According to GGA-PBEsol, monoclinic Cu3Sr2BaO6 in C2/m has a volume per atom of 13.6 A^3/atom.
At the LDA level, monoclinic PoTeSe4 in P2/m shows a volume per atom of 26.9 A^3/atom.
According to rVV10, monoclinic As4Se5 in P21/m has a volume per atom of 28.2 A^3/atom.
According to vdW-DF3-opt1, trigonal LiI in P-3m1 has a volume per atom of 31.4 A^3/atom. Measurements on LiI (Fm-3m) find a volume of 27.00 Å³/atom (diffraction).
According to r2SCAN+D3(BJ), Ti3SSe5 in P3m1 (at 2 GPa) has a volume per atom of 20.3 A^3/atom.
At the OFR2 level, hexagonal NiRu5 in P-6m2 shows a volume per atom of 13.0 A^3/atom.
According to GGA-PBEsol, rhombohedral SnPbS2 in R-3m (biaxial ε_∥ = +0.5%, (0001) plane) has a volume per atom of 24.8 A^3/atom.
At the r²SCAN level, monoclinic SnZnKRb in P21/m (biaxial ε_∥ = +1.2%, (001) plane) shows a volume per atom of 37.7 A^3/atom.
According to GGA-PBEsol, cubic AgAuZr6 in Pm-3 has a volume per atom of 20.4 A^3/atom.
At the GGA-PBEsol level, Al4GaN5 in Immm (-1.2% biaxial strain in the (001) plane) shows a volume per atom of 8.3 A^3/atom.
At the HSE level, T′-CuLa2O4 (biaxial ε_∥ = -0.75%, (100) plane) shows a volume per atom of 14.2 A^3/atom. In experiments on unstrained CuLa2O4 (Cmce), the volume is 13.58 Å³/atom (diffraction).
At the GGA-PBEsol level, orthorhombic Cu2GeTe3 in Imm2 (biaxial ε_∥ = -2%, (010) plane) shows a volume per atom of 25.6 A^3/atom.